Crystal & Symmetry & System & Method & Remark & Result & measured \\
\hline
ordered GaTe₀.₂₅Se₀.₇₅ & P2/m & 2D form, 2 layers & PET-OMAD-S+D3(BJ) (machine-learned potential) & - & cleavage energy Ecl 0.46 J/m2 & - \\
ordered Sn₀.₁₂₅Si₀.₈₇₅C & F-43m & neutral interstitial hydrogen, 32-atom cell, from the pure elements & DFT-r2SCAN & doubtful: it includes the strain energy of another functional's geometry & defect formation enthalpy ΔHf 3.12 eV & - \\
β-MoTe₂ & - & 2D form, 1 layer & DFT (LDA) & doubtful: it includes the strain energy of another functional's geometry & enthalpy of formation -0.22 eV/atom & - \\
β-MoSi₂ & - & - & PET-MAD-S 1.6 (machine-learned potential) & - & enthalpy of formation -0.43 eV/atom & MoSi2 (I4/mmm): formation enthalpy = -31.48 kcal/mol (298 K) \\
marcasite FeTe2 & Pnnm & (010) surface, 18.5 Å film & DFT-PBE & doubtful & density of states within about 0.2 eV of the Fermi energy 0.567 states/eV per atom & - \\
MgCuAl₂ & Cmcm & - & DFT-PBE & - & density of states within about 0.2 eV of the Fermi energy 0.275 states/eV per atom & - \\
Bi₂Sb₄Se₂Te₇ & Cm & - & PBE+D3 & doubtful: it includes the strain energy of another functional's geometry & enthalpy of formation -0.19 eV/atom & - \\
La₂Y₂Sc₃AlO₁₂ & P-4 & - & DFT-PBEsol & - & average volume per atom 12.0 Å3/atom & - \\
BaSrCd4P4 & C2/m & - & PET-MAD-S 1.6 (machine-learned potential) & - & bulk modulus 55 GPa & - \\
HfNb₂VO₈ & P2/m & - & PET-OMat-S (machine-learned potential) & - & Debye temperature from elastic wave velocities 509.2 K & - \\
Fe & - & (111) film, about 8 Å thick, with Co for the outermost Fe & WC & - & net spin moment 1.33 μ_B/atom & - \\
gamma-TaNO & - & (100) slab, 6.2 Å film & MS2 & - & computed minimum direct band gap 2.580 eV & bulk TaNO (C2/m): smallest direct gap = 2.59 eV (powder, optical) \\